HSE run on ordered Ba₀.₅Ca₀.₅LiZn (P-3m1) finished: calculated band gap = 0.00 eV
GGA-PBEsol run on BP (R-3m) finished: calculated smallest direct gap = 2.346 eV; vs measured: BP (F-43m): smallest direct gap 4.25 eV (film, photo- and electroreflectance)
r²SCAN run on MgPb2S2Se (I4/mmm), at 4 GPa finished: calculated band gap = 1.26 eV
AM05 run on PtCo₂Al (I-4m2) finished: magnetic moment = 0.68 μB per atom